Calculated properties

Crystal & Symmetry & System & Theory & Remark & Result & lab value \\
\hline
InGa₄AlSb₆ & P3m1, No. 156 & [112̄0] axis strained uniaxially by -1.5% & HSEsol & - & theoretical VBM–CBM gap 0.3 eV & - \\
Ba₄SSe₃ & Cmmm, No. 65 & -1.2% equibiaxial strain in (100) & DFT-PBEsol & - & average volume per atom 34 Å³ per atom & - \\
ScIn₂S₄Br & C2/m, No. 12 & - & DFT-PBEsol & doubtful: the gap is so narrow that the bands may be inverted & electron band mass 0.53 m0 & - \\
Ba₄SiGeS₄Se₄ & Pm, No. 6 & - & PET-OMat-S (machine-learned potential) & - & θD from elastic constants 193.7 K & - \\
Ta₂TiC₃ & Immm, No. 71 & - & RPA@r2SCAN & - & heat of formation -0.8 eV atom⁻¹ & - \\
KLiO & P4/nmm, No. 129 & - & DFT (LDA) & - & electron band mass 0.50 m0 & - \\
Na3BiSe4 & I-42m & - & DFT-PBEsol & - & hole effective mass (harmonic mean over directions) 1.370 m0; second-order elastic constant C11 25.37 GPa; second-order elastic constant C12 18.69 GPa; second-order elastic constant C13 17.43 GPa; second-order elastic constant C33 14.03 GPa & - \\
Zr₃NiPdCuAl₃ & P6̄, No. 174 & - & vdW-DF-C09 & - & average DOS within approximately ±0.2 eV of the Fermi level 0.610 states/eV per atom & - \\
L12 Ag₃In & - & [111] axis strained uniaxially by +0.5% & DFT-PBEsol & doubtful: the k-mesh, or the interpolation on it, may be too coarse & average volume per atom 18 Å³ per atom & unstrained Ag3In (Pm-3m): volume = 17.79 Å³/atom (diffraction) \\
CsScSTe & R3m, No. 160 & - & DFT-PBEsol & - & average volume per atom 29 Å³ per atom & - \\
TiSe & P6₃/mmc, No. 194 & [0001] axis strained uniaxially by +1% & DFT-PBEsol & - & lowest zone-centre optic mode frequency (negative when imaginary) 173.0 1/cm & - \\
Cs2Pb2I2Cl3Br & Amm2 & +1.8% shear strain between [100] and [001] & hybrid DFT (HSE06) & without LO-TO splitting & highest phonon wavenumber at q = 0 (without LO–TO splitting) 213 1/cm & - \\